Relaxed structures from a DFT study of InAs (F-43m) with Pb on 3.12% of the In sites (5.6×10²⁰ cm⁻³); periodic array of neutral dopants, at the undoped r2SCAN+rVV10 lattice

They can include metastable forms, forms that only their symmetry keeps from distorting, and reference structures, such as a clean host or a free molecule. Many lattices were held, and may come from another functional.

A doped cell (32 As, 31 In and 1 Pb atoms, net moment 0.7 μB), relaxed in r2SCAN on the undoped crystal's lattice:
64
Lattice="12.1647 0 0 0 12.1647 0 0 0 12.1647" pbc="T T T"
In 9.095 3.065 0.006
In 6.079 6.08 0
In 12.163 6.081 0
In 3.066 9.096 0.01
In 9.095 9.095 0
In 6.08 12.163 0
Pb 12.16 12.159 0.007
As 7.599 1.52 1.523
As 4.572 4.572 1.529
As 10.642 4.562 1.522
As 1.519 7.598 1.524
As 7.587 7.587 1.529
As 4.563 10.643 1.524
As 1.596 1.596 1.601
As 10.561 10.56 1.607
In 6.082 3.042 3.045
In 3.042 6.081 3.045
In 9.121 6.08 3.043
In 6.08 9.122 3.045
In 9.093 0.004 3.07
In 12.156 3.065 3.069
In 0.005 9.092 3.073
In 3.066 12.159 3.07
As 4.573 1.526 4.577
As 10.641 1.519 4.566
As 1.525 4.571 4.575
As 7.603 4.56 4.563
As 4.561 7.601 4.563
As 10.637 7.587 4.578
As 1.522 10.641 4.566
As 7.589 10.637 4.578
In 6.081 -0.001 6.087
In 3.041 3.041 6.085
In 9.121 3.041 6.084
In 0 6.079 6.086
In 6.082 6.081 6.083
In 3.043 9.12 6.085
In 9.123 9.122 6.086
In 0 12.163 6.084
As 1.519 1.519 7.604
As 7.59 1.525 7.594
As 4.561 4.56 7.604
As 10.636 4.572 7.595
As 1.527 7.589 7.593
As 7.601 7.602 7.604
As 4.572 10.636 7.595
As 10.644 10.642 7.605
In 3.065 0.004 9.101
In 6.08 3.042 9.123
In 0.003 3.064 9.101
In 3.042 6.078 9.124
In 9.12 6.083 9.123
In 6.082 9.12 9.125
In 12.16 9.094 9.101
In 9.096 12.157 9.1
As 4.562 1.521 10.646
As 10.566 1.595 10.57
As 1.52 4.561 10.646
As 7.589 4.573 10.639
As 4.571 7.59 10.64
As 10.641 7.6 10.646
As 1.597 10.565 10.571
As 7.6 10.641 10.646
In 3.064 3.065 12.163
